- Ta4CuC [Cm]: DFT (r2SCAN) ρ 14.81 g/cm³, ΔE vs. competing phases 57 meV per atom, electronic density of states at the Fermi level N(E_F) 0.57 per eV per atom
- Ti2RhCu2Ge2Si2 [P4/nmm, tetragonal]: DFT (r2SCAN) V/N 14.5 Å³/atom
- cubic LaCoO3: DFT (r2SCAN) V/N 10.9 Å³/atom; vs measured: volume = 11.15 Å³/atom (diffraction)
- Co3PdSb4 [P63/mmc, hexagonal], double counting: fixed, kelvin: 600: PBEsol+DMFT at 600 K with a fixed double counting, paramagnetic charge gap of the paramagnetic DMFT solution 0.0 eV, DMFT mass renormalization 1.30, coefficient of the T-linear electronic heat capacity per formula unit in DMFT 13.9 mJ/(mol K²), maximum persistent local magnetic moment along one axis in the paramagnetic state (DMFT) 0.20 μ_B, largest DMFT instantaneous local moment m_inst along the spin quantisation axis 1.38 μ_B
- Bi2CoO5 [P1, triclinic]: r²SCAN+U+rVV10 ρ 8.98 g/cm³, ΔE vs. competing phases 17 meV per atom
- TiMo4Ga2 [R-3m]: DFT (r2SCAN) (remark: the magnetic order is undecided) largest local moment 0.35 μ_B, magnetic polarization J 0.05 T, magnitude of the spin polarization at the Fermi level 5 %, lowest energy among non-FM spin configurations, referenced to FM 2 meV per magnetic atom
- Nb2Fe3Al(11-22) surface [P63/mmc, hexagonal]: DFT (r2SCAN) surface energy 2.52 J/m2
- Mg2Si5N8 [Cc, monoclinic]: DFT (r2SCAN) V/N 11.2 Å³/atom
- BaMnTaO5 [P-1, triclinic]: r²SCAN+U theoretical band-gap energy 1.72 eV
- Y4GaN5 [P1, triclinic]: DFT (r2SCAN) ρ 5.76 g/cm³, ΔE vs. competing phases 191 meV per atom, cohesive energy (E_coh) 5.83 eV/atom
- HgCdO2 [Pmma], (111) surface: r²SCAN+rVV10 surface energy 0.91 J/m2
- LiBe2AlO4 [R3m, rhombohedral]: DFT (r2SCAN) magnetization M 0.00 μB per atom
- MgSn18S41 [P1, triclinic]: r²SCAN+rVV10 E_f -0.48 eV/atom
- β-LiUO2(AsO4): DD-r²SCANH with spin-orbit coupling DD-r2SCANH minimum direct gap minus fundamental gap 0.02 eV
- InTiN2 [P3]: DFT (r2SCAN) E_f -0.94 eV/atom
- NiFeInO4 [P21/m, monoclinic]: r²SCAN+U E_f -1.60 eV/atom